First-principles data

formula & space group & case & theory & result & experiment \\
\hline
GdTaO$_{4}$ & P2/c, no. 13 & (001) biaxial strain, ε = -2% & GGA-PBEsol & lattice parameter along the a axis 5.046 Å; b-axis lattice constant 5.364 Å; c-axis length 5.407 Å; mass per unit volume 9.187 g/cm^3; ⟨d$_{NN}$⟩ 1.974 Å; minimum first-shell distance around Gd 2.317 Å & GdTaO4 (P2/c): a = 5.17 Å (on the paper's own axes) \\
hexagonal Li3P & P63/mmc & at 9 GPa & r²SCAN & lattice parameter along the a axis 4.014 Å; c-axis length 7.103 Å; mass per unit volume 1.736 g/cm^3; ⟨d$_{NN}$⟩ 2.329 Å; minimum first-shell distance around P 2.317 Å; maximum first-shell P–neighbour separation r$_{max}$ 2.596 Å & Li3P (Na3As type, P63/mmc) at ambient pressure: density 1.43 g/cm³ (298 K); Li3P (hexagonal, P63/mmc) at ambient pressure: a = 4.264 Å \\
InAlSb$_{2}$ & P-4m2, no. 115 & (001) biaxial strain, ε = -0.8% & HSE & lattice parameter along the a axis 4.457 Å; c-axis length 12.81 Å; mass per unit volume 5.029 g/cm^3; ⟨d$_{NN}$⟩ 2.727 Å; minimum first-shell distance around Al 2.682 Å; maximum first-shell Al–neighbour separation r$_{max}$ 2.693 Å & - \\
LaGaGe & P6/mmm, no. 191 & - & r²SCAN & lattice parameter along the a axis 4.335 Å; c-axis length 8.726 Å; mass per unit volume 6.576 g/cm^3; ⟨d$_{NN}$⟩ 2.763 Å & - \\
PbCd$_{2}$SeTe$_{2}$ & Cm, no. 8 & - & r²SCAN & lattice parameter along the a axis 15.44 Å; b-axis lattice constant 4.539 Å; c-axis length 6.642 Å; mass per unit volume 5.830 g/cm^3; ⟨d$_{NN}$⟩ 2.783 Å; lattice angle β of the conventional cell 110.3 ° & - \\
rock salt BaO & Fm-3m, no. 225 & - & r²SCAN & lattice parameter along the a axis 5.544 Å; mass per unit volume 5.977 g/cm^3; ⟨d$_{NN}$⟩ 2.772 Å; minimum first-shell distance around O 2.772 Å; maximum first-shell O–neighbour separation r$_{max}$ 2.772 Å & a = 5.523 Å (face-centred cubic), density 5.992 g/cm³ (cubic, single crystal, 298 K) \\
Sc$_{2}$CH$_{2}$ & P-3m1, no. 164 & (0001) biaxial strain, ε = +0.5% & r²SCAN & lattice parameter along the a axis 3.381 Å; c-axis length 5.484 Å; mass per unit volume 3.180 g/cm^3; ⟨d$_{NN}$⟩ 2.157 Å; minimum first-shell distance around Sc 2.119 Å; maximum first-shell Sc–neighbour separation r$_{max}$ 2.309 Å & - \\
ZnTe & P6$_{3}$mc, no. 186 & under 2 GPa pressure & HSE & lattice parameter along the a axis 4.286 Å; c-axis length 21.06 Å; mass per unit volume 5.740 g/cm^3; ⟨d$_{NN}$⟩ 2.626 Å; minimum first-shell distance around Te 2.625 Å; maximum first-shell Te–neighbour separation r$_{max}$ 2.635 Å & ZnTe (cubic, F-43m) at ambient pressure: density 5.636 g/cm³ (single crystal, 298 K) \\
Pb$_{7}$HgTe$_{8}$ & Pmmm, no. 47 & - & HSE & lattice parameter along the a axis 4.565 Å; b-axis lattice constant 6.506 Å; c-axis length 18.21 Å; mass per unit volume 8.202 g/cm^3; ⟨d$_{NN}$⟩ 3.200 Å & - \\
rhombohedral Ba$_{2}$BiTaO$_{6}$ & - & - & HSE & lattice parameter along the a axis 6.081 Å; c-axis length 14.70 Å; mass per unit volume 8.049 g/cm^3; ⟨d$_{NN}$⟩ 2.172 Å & - \\
TaPd & P4/nmm & +1.5% biaxial strain in the (001) plane & r²SCAN & lattice parameter along the a axis 3.337 Å; c-axis length 5.967 Å; mass per unit volume 14.36 g/cm^3; ⟨d$_{NN}$⟩ 2.714 Å; minimum first-shell distance around Pd 2.714 Å; maximum first-shell Pd–neighbour separation r$_{max}$ 3.337 Å & - \\
TaNb$_{4}$Mo & Cmmm, no. 65 & -2% [100] uniaxial strain & r²SCAN & lattice parameter along the a axis 3.200 Å; b-axis lattice constant 14.07 Å; c-axis length 4.653 Å; mass per unit volume 10.28 g/cm^3; ⟨d$_{NN}$⟩ 2.795 Å; minimum first-shell distance around Nb 2.769 Å & - \\